NbTaSr2O7 (Cm) ((001)-plane biaxial strain: -3%) was studied in r2SCAN meta-GGA, where its calculated smallest valence-to-conduction band gap at the same k-point equals 4.828 eV.
RbIBr2 (P63/mmc) was studied in r2SCAN meta-GGA, where its direction-averaged hole mass mh (harmonic mean) equals 2.110 m₀.
Within rev-vdW-DF2, Ru4NbMoTi2 (P4/mmm) is found to have a ΔHf of -0.32 eV per atom.
Within HSE06 hybrid DFT, NiYC2 (Amm2) is found to have a ΔHf of -0.44 eV per atom.
Within r2SCAN+rVV10, V3Se2 (I4/mmm) is found to have a lowest q = 0 optical phonon frequency ν_opt (minus sign if imaginary) of 62.78 cm-1.
Within r2SCAN meta-GGA, ordered Ga0.4Al0.6P0.4As0.6 (R3m) is found to have a direction-averaged hole mass mh (harmonic mean) of 0.245 m₀.
Within DFT-LDA, L12 Ir3Ti (Pm-3m) is found to have an average volume per atom of 13.8 Å³ per atom. Measurements on Ir3Ti (Pm-3m) find a volume of 14.21 Å³/atom (diffraction).
Within r2SCAN+rVV10, Mn3CoB2 (Fmm2) (constrained to the PdMn3B2 lattice) is found to have a magnetic moment of 1.84 μ_B/atom.
BiIn2Ni3 (P-6m2) was studied in DFT (PBEsol), where its calculated bandgap equals 0.00 eV.
Within r2SCAN meta-GGA, ordered In0.25Ga0.75As0.5Sb0.5 (Amm2) is found to have a lowest q = 0 optical phonon frequency ν_opt (minus sign if imaginary) of 44.31 cm-1.
Si2CGe (Pmm2) (-2.25% uniaxial strain parallel to [010]) was studied in optPBE-vdW, where its average volume per atom equals 15.8 Å³ per atom.
Within r2SCAN+D3(BJ)-ATM, Na2Cu2HfTe4 (C2/m) is found to have a ΔHf of -0.74 eV per atom.
NaBiHf2O6 (Imm2) (-1% uniaxial strain along [001]) was studied in GW (G₀W₀@r2SCAN), where its calculated smallest valence-to-conduction band gap at the same k-point equals 4.626 eV.
cupric sulfide (CuS) (P63mc) was studied in r2SCAN meta-GGA, where its lowest q = 0 optical phonon frequency ν_opt (minus sign if imaginary) equals 25.21 cm-1.
Within DFT-LDA, Cs2SnCl4IBr (I4mm) is found to have a ΔHf of -1.78 eV per atom.
ordered GeS1.5Se0.5 (Pm) was studied in r2SCAN+rVV10, where its cell length a equals 5.978 Å, its lattice parameter b equals 3.462 Å, its lattice constant c equals 5.982 Å, its ρ equals 4.297 g/cm3, its nearest-neighbor distance averaged over all atoms equals 2.426 Å and its conventional unit cell angle β equals 90.01 deg.
WNbS4 (P2/m) was studied in LDA (VWN), where its electronic density of states near the Fermi level (within about 0.2 eV) equals 0.545 states/eV per atom.
Within SCAN, NbIr3 (Pm-3m) is found to have an average volume per atom of 14.3 Å³ per atom. Experiment gives NbIr3 (Pm-3m) a volume of 14.72 Å³/atom (diffraction).
ZnLaSi (P63/mmc) was studied in r2SCAN meta-GGA (remark: without LO-TO splitting), where its maximum zone-center phonon frequency (no LO-TO splitting) equals 325 cm-1.
Within PET-OMAD-S (machine-learned potential), Al2BaC2 (P-3m1) is found to have a ΔHf of 0.01 eV per atom.
Within r2SCAN meta-GGA, Pt4Ta3 (I4/mmm) is found to have a calculated bandgap of 0.00 eV.
NaAg2ScCl6 (R-3) (-2% uniaxial strain along [1-100]) was studied in r2SCAN+D3(BJ), where its calculated smallest valence-to-conduction band gap at the same k-point equals 3.382 eV.
Ag4Al (Immm) (at 15 GPa) was studied in DFT (PBEsol) (remark: without LO-TO splitting), where its maximum zone-center phonon frequency (no LO-TO splitting) equals 277 cm-1.
Al2In2NP3 (Amm2) ((001)-plane biaxial strain: -1.5%) was studied in r2SCAN meta-GGA, where its lowest q = 0 optical phonon frequency ν_opt (minus sign if imaginary) equals 53.41 cm-1.